Simulation summary

- Ag6SiSb [Pmm2]: DFT-PBEsol ΔH_f 0.08 eV atom⁻¹
- ZrAlB4 [Pmmm]: DFT (LDA) ΔH_f -0.50 eV atom⁻¹
- LiHTe [Pmc2_1]: SevenNet-0 (machine-learned potential) ΔH_f -0.43 eV atom⁻¹
- ScZrCo2In [Cmmm]: DFT (LDA) ΔH_f -0.42 eV atom⁻¹
- Rb2AuInI6 [Fm-3m]: DFT-PBE ΔH_f -0.89 eV atom⁻¹
- WTiO4 [Pnc2]: DFT (r2SCAN) (remark: doubtful: it includes the strain energy of another functional's geometry) ΔH_f -2.60 eV atom⁻¹
- B2 CuTi [Pm-3m]: DFT (r2SCAN) (remark: doubtful: it includes the strain energy of another functional's geometry) ΔH_f -0.08 eV atom⁻¹ [experiment: CuTi (P4/nmm): formation enthalpy -22.25 kJ/mol (calorimetry)]
- AlB2-type ScB2 [P6/mmm]: PET-OMAD-S (machine-learned potential) ΔH_f -0.89 eV atom⁻¹ [experiment: formation enthalpy -307 kJ/mol (AlB2 type, solution calorimetry)]
- CO2 [P6222]: PW91 ΔH_f -0.60 eV atom⁻¹
- Ge3SnO8 [C2/m]: DFT (r2SCAN) ΔH_f -1.84 eV atom⁻¹
- GePb6C [Pm]: SCAN (remark: doubtful: it includes the strain energy of another functional's geometry) ΔH_f 0.41 eV atom⁻¹
- SnGe7 [P3m1]: DFT-PBEsol ΔH_f 0.04 eV atom⁻¹